Computed values

Q: What does r2SCAN give for Cu substituting for Ti in B11 TiAu in P4/nmm (1 in 16)?
A: The substitution energy is 1.72 eV.

Q: What does HSE06 give for a neutral phosphorus-on-arsenic antisite defect (site 2 of 5) in monoclinic InAl7PAs7 in Cm (32-atom cell)?
A: The calculated widest gap near the Fermi level is 2.022 eV and the calculated gap between filled and empty levels is 2.022 eV.

Q: What does PBEsol give for trigonal RuIrPd (11-20) in P3m1 (8.1 Å film)?
A: The surface energy is 2.93 J/m2.

Q: What does r2SCAN give for Na2HfI6 in R-3 (remark: doubtful: it includes the strain energy of another functional's geometry)?
A: The energy of formation is -1.41 eV/atom.

Q: What does PBEsol give for Pd3AgTe in P21/m?
A: The elastic Debye temperature is 204.9 K.

Task: estimate the PBEsol result for Mn7As2P2 in Amm2.
Answer: volume 12.3 Å³/atom

Task: estimate the r2SCAN result for the (001) surface of NpS in Fm-3m (5.4 Å film).
Answer: density of states within about 0.2 eV of the Fermi level 0.562 states/eV per atom, spin polarisation near the Fermi level 1.85 % and largest spin moment on one atom 3.990 μB

As measured, MgSiP2 (I-42d) has a band gap of 2.34 eV (chalcopyrite, UV-vis-NIR transmittance).
Q: What does TASK give for chalcopyrite magnesium silicon diphosphide?
A: The calculated widest gap near the Fermi level is 2.151 eV and the calculated gap between filled and empty levels is 2.151 eV.

Task: estimate the r2SCAN result for monoclinic K5AuCl4 (010) in C2/m (8.9 Å film).
Answer: electron affinity 1.18 eV

Task: estimate the SCAN+rVV10 result for monoclinic IrPt2B2 in C2/m.
Answer: density of states within about 0.2 eV of the Fermi level 0.279 states/eV per atom

Task: estimate the v2-sregTM result for tetragonal Ti4WIn3 in P4/mmm.
Answer: density of states within about 0.4 eV of the Fermi level 0.756 states/eV per atom

Task: estimate the HSE06 result for tetragonal In5AlSb6 in P-4m2.
Answer: calculated widest gap near the Fermi level 0.567 eV and calculated gap between filled and empty levels 0.567 eV

Task: estimate the HSE06 result for bismuth at the phosphorus position in orthorhombic BeGePAs in I212121 (1 in 16) (remark: doubtful: it includes the strain energy of another functional's geometry).
Answer: substitution energy 1.61 eV

Task: estimate the r2SCAN result for the (10-11) surface of Ca4Pt3 in R-3m (8.3 Å film).
Answer: work function 2.46 eV

Task: estimate the HSE06 result for orthorhombic SrLaAuSTe2 (010) in Cmcm (7.2 Å film).
Answer: electron affinity 2.88 eV

Task: estimate the r2SCAN result for ruthenium at the cobalt position in hexagonal FeCoSi in P-62m (1 in 9).
Answer: lattice constant a 6.000 Å, lattice constant c 3.355 Å, mean distance from the doped site to its 4 nearest neighbours 2.363 Å and change in volume per atom 1.874 %